Within PET-OMAD-S (machine-learned potential), AlIn2Y (P4/mmm) is found to have a formation energy of -0.44 eV/atom.
LiNbO3-type ZnGeO3 was studied in r2SCAN+D3(BJ)-ATM, where its highest zone-centre vibration of the computed cell equals 758.2 cm⁻¹.
Ba2SnGe (Amm2) was studied in DFT-r2SCAN, where its density of states within about 0.2 eV of the Fermi level equals 0.303 states/eV per atom and its mean Fermi velocity equals 3.121 10⁵ m/s.
Within DFT-r2SCAN, WYF6 (Fm-3m) is found to have a volume of 18.7 Å³/atom.
Within DFT-r2SCAN, SnSrS2 (Cm) is found to have a theoretical smallest direct gap of 0.671 eV.
CoIrSb2Te2 (P21) was studied in LDA+U, where its volume equals 20.4 Å³/atom.
OsNbSb (F-43m) was studied in DFT-PBEsol (remark: doubtful: the gap is so narrow that the bands may be inverted), where its hole mass (harmonic mean over directions) equals 0.525 m_e.
Ca2CuZn3 (R-3m) was studied in DFT-PBEsol, where its elastic constant C33 equals 102.6 GPa, its elastic constant C44 equals 28.73 GPa, its Drude plasma energy (mean over directions) equals 5.717 eV, its Drude plasma energy (in the basal plane) equals 5.969 eV, its Drude plasma energy (along c) equals 5.175 eV and its resistivity times mean free path, ρλ (mean over directions) equals 10.86 10⁻¹⁶ Ω m².
PbTiScNaO6 (R3) was studied in DFT-PBEsol (remark: doubtful), where its mean electron effective mass equals 1.03 m_e.
Within DFT-PBEsol, Au4Y (I4/mmm) is found to have a volume of 19.7 Å³/atom.
Within DFT-PBEsol, VO2(R) (under uniaxial strain of +2% in the [110] direction, other dimensions fixed) (remark: without LO-TO splitting) is found to have a highest zone-center phonon frequency of 673 cm-1. Experiment gives unstrained VO2 (low-temperature phase, P21/c) a highest zone-centre phonon of 710 cm⁻¹ (infrared-active, E perpendicular to a_m, infrared spectroscopy).
Within HSE12s, Al2Fe7 (P-3m1) (under biaxial strain of +1.2% in the (0001) plane) is found to have a density of states within about 0.2 eV of the Fermi level of 0.457 states/eV per atom, a spin polarisation near the Fermi level of -48.84 %, a largest spin moment on one atom of 3.340 μB, an energy relative to the unstrained cell of 0.018 meV/atom and a mean in-plane stress, positive in tension of 0.393 GPa.
Within DFT-r2SCAN, GaInCu2S4 (I-4) is found to have a volume of 19.9 Å³/atom.
Within DFT-PBEsol, SnAlNaTeSe3 (P1) is found to have a volume of 30.5 Å³/atom.
Within PET-OMat-S (machine-learned potential), YMg2Sr (Fm-3m) is found to have a volume of 31.5 Å³/atom.
SnZnNiCo (I-4m2) (fixed CoNiZnGe cell) was studied in HSE12s, where its net magnetic moment equals 0.42 μB/atom.
Sr2GaBiO6 (C2/m) was studied in DD-PBE0+SOC, where its theoretical smallest direct gap equals 2.139 eV.
YHBr2 (P63/mmc) was studied in rSCAN (remark: doubtful: it includes the strain energy of another functional's geometry), where its formation energy equals -1.84 eV/atom.
Within r2SCAN+D4, AlMg2AgS4 (I-42m) is found to have a theoretical band gap of 2.99 eV.
Within DFT-PBEsol, Zr4CN2O (P2/m) (on the lattice of Ti4CN2O) is found to have a phonon-limited resistivity at 300 K of 8.2 μΩ cm.
Within DFT (LDA), V3Ti (Fm-3m) is found to have a volume of 13.3 Å³/atom.
Al2GaN3 (Cmc21) (fixed InAl2N3 cell) was studied in DFT-HSE06, where its theoretical band gap equals 3.90 eV. In experiments on Al2GaN3 (alloy, P63mc), the band gap is 4.87 eV (film, optical transmittance and reflectance).
RhCaN (P42/mmc) was studied in HISS, where its density of states within about 0.2 eV of the Fermi level equals 0.264 states/eV per atom, its shear modulus (Hill average) equals 57.32 GPa, its Young's modulus (Hill average) equals 147.2 GPa, its elastic constant C11 equals 403.7 GPa, its elastic constant C12 equals 57.92 GPa and its elastic constant C13 equals 63.18 GPa.
Within DFT-PBEsol, Zn4S3Te (I-42m) is found to have a static dielectric constant of 10.0.
Within PBEsol+D3, Al4In4PAs7 (R3m) is found to have a theoretical band gap of 0.63 eV.
Ag3NO3S (R3c) was studied in PBE0+SOC, where its volume equals 14.9 Å³/atom. In the lab, Ag3NO3S (P213) shows a volume of 15.58 Å³/atom (diffraction).
HfSi2C3 (Pmm2) was studied in DFT-PBEsol, where its elastic Debye temperature equals 486.5 K.
Cu2HgI4 (P-42m) was studied in DFT (LDA), where its formation energy equals -0.50 eV/atom.
Mo3NbTi4N4 (I4mm) was studied in DFT-PBEsol, where its density of states within about 0.4 eV of the Fermi level equals 0.555 states/eV per atom, its shear modulus (Hill average) equals 108.3 GPa, its Young's modulus (Hill average) equals 283.9 GPa, its highest zone-centre vibration of the computed cell equals 658.1 cm⁻¹, its Poisson's ratio (Hill average) equals 0.310 and its longitudinal speed of sound in a polycrystal equals 7.323 km/s.
Cu4K3RbO4 (Imm2) was studied in DFT-r2SCAN, where its formation energy equals -1.06 eV/atom.
VAlO4 (F-43m) was studied in PET-MAD-S 1.6 (machine-learned potential), where its longitudinal speed of sound in a polycrystal equals 8.235 km/s, its transverse speed of sound in a polycrystal equals 3.500 km/s and its elastic Debye temperature equals 427.4 K.
WIr2 (Cmcm) was studied in r2SCAN-L (remark: doubtful: it includes the strain energy of another functional's geometry), where its formation energy equals -0.27 eV/atom.